DFT results

| compound | symmetry | case | method | remark | result | expt. |
|---|---|---|---|---|---|---|
| Ti3AlSi | Pm-3m | - | DFT (r2SCAN) | - | ρ_calc 3.441 g cm⁻³; mean nearest-neighbour distance 2.478 angstrom; lattice parameter a 4.577 angstrom; mean Si-site bond distance (CN = 6) 2.289 angstrom | - |
| Ni8CO | P4/mmm | spins alternating (110) planes | DFT (PBEsol) | - | ρ_calc 8.176 g cm⁻³; mean nearest-neighbour distance 1.979 angstrom | - |
| NaNbS2 | P6_3/mmc | - | DFT (PBEsol) | - | ρ_calc 4.278 g cm⁻³; mean nearest-neighbour distance 2.562 angstrom; lattice parameter a 3.374 angstrom; lattice parameter c 14.17 angstrom; mean Na-site bond distance (CN = 14) 3.149 angstrom | a = 3.336, c = 14.52 Å |
| InAl2BN4 | Cm | - | PBE+D3(BJ) | - | ρ_calc 4.736 g cm⁻³; mean nearest-neighbour distance 1.779 angstrom; lattice parameter a 11.14 angstrom; unit-cell parameter b 2.877 angstrom; lattice parameter c 5.158 angstrom; conventional-cell β 91.10 degrees | - |
| Al6P5As | P3m1 | - | DFT (PBE) | - | ρ_calc 2.546 g cm⁻³; mean nearest-neighbour distance 2.394 angstrom; lattice parameter a 3.911 angstrom; lattice parameter c 19.28 angstrom; mean Al-site bond distance (CN = 4) 2.400 angstrom | - |
| ordered In0.8Al0.2As | R3m | - | DFT (PBE) | - | ρ_calc 5.045 g cm⁻³; mean nearest-neighbour distance 2.614 angstrom; lattice parameter a 4.311 angstrom; lattice parameter c 52.82 angstrom; mean As-site bond distance (CN = 4) 2.641 angstrom | - |
| Sc5InN6 | C2/m | - | DFT (PBE) | - | ρ_calc 4.973 g cm⁻³; mean nearest-neighbour distance 2.244 angstrom; lattice parameter a 16.68 angstrom; unit-cell parameter b 3.224 angstrom; lattice parameter c 5.574 angstrom; conventional-cell β 109.3 degrees | - |
| CaF2-type cobalt disilicide | - | +1% (001) biaxial strain | DFT-LDA | - | ρ_calc 5.132 g cm⁻³; mean nearest-neighbour distance 2.296 angstrom; shortest bond length from Co to its first coordination sphere 2.296 angstrom; distance from Co to its farthest first-shell neighbor 2.296 angstrom; εzz (z normal to the (001) plane) -1.119 % | unstrained CoSi2 (cubic, Fm-3m): density = 4.95 g/cm³ |
| CrPd3 | R-3m | - | DFT (PBE) | not the ground state | ρ_calc 10.66 g cm⁻³; mean nearest-neighbour distance 2.645 angstrom; lattice parameter a 2.742 angstrom; lattice parameter c 26.63 angstrom; mean Pd-site bond distance (CN = 12) 2.754 angstrom | - |
| Sb3AsSe3 | R3m | - | DFT (PBEsol) | - | ρ_calc 5.505 g cm⁻³; mean nearest-neighbour distance 2.478 angstrom; lattice parameter a 10.41 angstrom; lattice parameter c 6.525 angstrom; mean Sb-site bond distance (CN = 14) 3.715 angstrom | - |
| ordered Si0.5Ge0.5 | P6_3/mmc | pressurized to 4 GPa | DFT-LDA | - | ρ_calc 5.059 g cm⁻³; mean nearest-neighbour distance 2.548 angstrom; minimum distance from Si to any other atom 2.548 angstrom | - |
| rock-salt HfN | Fm-3m | - | DFT (PBE) | - | ρ_calc 13.64 g cm⁻³; mean nearest-neighbour distance 2.271 angstrom; lattice parameter a 4.542 angstrom; minimum distance from Hf to any other atom 2.271 angstrom | density = 13.84 g/cm³ (fcc, theoretical density), a = 4.525 Å |
| cubic cadmium(II) fluoride | - | -3.6% (001) biaxial strain | DFT (PBEsol) | - | ρ_calc 6.683 g cm⁻³; mean nearest-neighbour distance 2.300 angstrom; shortest bond length from Cd to its first coordination sphere 2.300 angstrom; distance from Cd to its farthest first-shell neighbor 2.300 angstrom; εzz (z normal to the (001) plane) 3.082 % | unstrained CdF2 (CaF2 type, Fm-3m): density = 6.351 g/cm³ (powder, 303 K, X-ray diffraction) |
| KYHf2O6 | P4/mmm | - | DFT (PBEsol) | - | ρ_calc 7.291 g cm⁻³; mean nearest-neighbour distance 2.178 angstrom; lattice parameter a 4.028 angstrom; lattice parameter c 8.155 angstrom; mean Y-site bond distance (CN = 12) 2.706 angstrom | - |
| TiC3O8 | C2 | - | DFT (PBEsol) | - | ρ_calc 3.314 g cm⁻³; mean nearest-neighbour distance 1.411 angstrom; lattice parameter a 5.771 angstrom; unit-cell parameter b 5.795 angstrom; lattice parameter c 6.351 angstrom; conventional-cell β 91.47 degrees | - |
| MgGeO2 | Cm | - | rev-vdW-DF2 | - | ρ_calc 4.406 g cm⁻³; mean nearest-neighbour distance 1.960 angstrom; lattice parameter a 4.515 angstrom; unit-cell parameter b 4.346 angstrom; lattice parameter c 9.941 angstrom; conventional-cell β 94.90 degrees | - |
| BaHfGeCl | R3m | - | DFT (PBE) | - | ρ_calc 6.428 g cm⁻³; mean nearest-neighbour distance 2.876 angstrom; lattice parameter a 4.161 angstrom; lattice parameter c 21.91 angstrom; mean Ge-site bond distance (CN = 3) 2.676 angstrom | - |
| ordered Sn2.5Ge0.5C2 | Imm2 | - | DFT-LDA | - | ρ_calc 6.844 g cm⁻³; mean nearest-neighbour distance 2.166 angstrom; lattice parameter a 3.608 angstrom; unit-cell parameter b 18.22 angstrom; lattice parameter c 5.271 angstrom; mean C-site bond distance (CN = 4) 2.175 angstrom | - |
| Li2HfMoO6 | R3 | - | DFT (PBEsol) | - | ρ_calc 5.756 g cm⁻³; mean nearest-neighbour distance 1.937 angstrom; lattice parameter a 5.218 angstrom; lattice parameter c 14.11 angstrom; mean Hf-site bond distance (CN = 6) 2.077 angstrom | - |
| YFeNi4C8 | F-43m | - | DFT (PBE) | - | ρ_calc 5.391 g cm⁻³; mean nearest-neighbour distance 1.868 angstrom; lattice parameter a 8.368 angstrom; mean C-site bond distance (CN = 4) 1.860 angstrom | - |
| 2H-CuAlO2 | P63/mmc | - | DFT (PBEsol) | - | ρ_calc 5.135 g cm⁻³; mean nearest-neighbour distance 1.865 angstrom; lattice parameter a 2.850 angstrom; lattice parameter c 11.27 angstrom; mean Al-site bond distance (CN = 6) 1.908 angstrom | a = 2.863, c = 11.314 Å (delafossite, 2H); CuAlO2 (rhombohedral, R-3m): density = 5.104 g/cm³ (X-ray) |
| PbZnSe2 | P3m1 | - | DFT (PBEsol) | - | ρ_calc 7.775 g cm⁻³; mean nearest-neighbour distance 2.785 angstrom; lattice parameter a 3.986 angstrom; lattice parameter c 20.05 angstrom; mean Se-site bond distance (CN = 6) 2.852 angstrom | - |
| Mn2Co4GaSn | R-3m | - | DFT (PBEsol) | - | ρ_calc 9.226 g cm⁻³; mean nearest-neighbour distance 2.426 angstrom; lattice parameter a 4.076 angstrom; lattice parameter c 20.04 angstrom; mean Sn-site bond distance (CN = 8) 2.532 angstrom | - |
| HfTiC | R3m | - | DFT (PBE) | - | ρ_calc 8.898 g cm⁻³; mean nearest-neighbour distance 2.175 angstrom; lattice parameter a 3.199 angstrom; lattice parameter c 15.06 angstrom; mean Hf-site bond distance (CN = 3) 2.271 angstrom | - |
| ordered Zr0.5Hf0.5Cu | Pmma | - | DFT (PBE) | - | ρ_calc 9.478 g cm⁻³; mean nearest-neighbour distance 2.651 angstrom; lattice parameter a 4.138 angstrom; unit-cell parameter b 3.219 angstrom; lattice parameter c 10.44 angstrom; mean Hf-site bond distance (CN = 13) 3.017 angstrom | - |
| InGaAl2P3As | Amm2 | Amm2-type order, 100% pairs of dissimilar atoms | DFT (PBE) | - | ρ_calc 3.707 g cm⁻³; mean nearest-neighbour distance 2.421 angstrom; lattice parameter a 8.039 angstrom; unit-cell parameter b 8.023 angstrom; lattice parameter c 11.29 angstrom | - |
| B1 ytterbium monotelluride | - | - | DFT (PBEsol) | - | ρ_calc 8.269 g cm⁻³; mean nearest-neighbour distance 3.114 angstrom; lattice parameter a 6.227 angstrom; mean Yb-site bond distance (CN = 6) 3.114 angstrom | a = 6.361 Å (NaCl type, 298 K) |
| antifluorite sodium selenide | Fm-3m | +2% (110) biaxial strain | DFT (PBEsol) | - | ρ_calc 2.615 g cm⁻³; mean nearest-neighbour distance 2.932 angstrom; shortest bond length from Na to its first coordination sphere 2.932 angstrom; distance from Na to its farthest first-shell neighbor 2.977 angstrom; εzz (z normal to the (110) plane) -1.306 % | unstrained Na2Se (C1, Fm-3m): density = 2.625 g/cm³ |
| SbBP2 | P-3m1 | - | rev-vdW-DF2 | - | ρ_calc 4.582 g cm⁻³; mean nearest-neighbour distance 2.125 angstrom; lattice parameter a 3.235 angstrom; mean P-site bond distance (CN = 3) 2.097 angstrom | - |
| HfSi4Ge5 | I-4m2 | - | DFT (PBE) | - | ρ_calc 4.665 g cm⁻³; mean nearest-neighbour distance 2.450 angstrom; lattice parameter a 3.985 angstrom; lattice parameter c 29.33 angstrom; mean Hf-site bond distance (CN = 4) 2.657 angstrom | - |
| LaB6 (lanthanum hexaboride) | Pm-3m | -0.75% [001] uniaxial strain | DFT (r2SCAN) | - | ρ_calc 4.758 g cm⁻³; mean nearest-neighbour distance 1.854 angstrom; shortest bond length from La to its first coordination sphere 3.041 angstrom; distance from La to its farthest first-shell neighbor 3.050 angstrom; average transverse strain 0.036 % | unstrained LaB6 (cubic, CsCl type, Pm-3m): density = 4.72 g/cm³ |
| LiFeHf2O6 | Amm2 | - | DFT (r2SCAN) | not the ground state | ρ_calc 6.291 g cm⁻³; mean nearest-neighbour distance 1.944 angstrom; lattice parameter a 7.991 angstrom; unit-cell parameter b 5.575 angstrom; mean Li-site bond distance (CN = 20) 3.306 angstrom | - |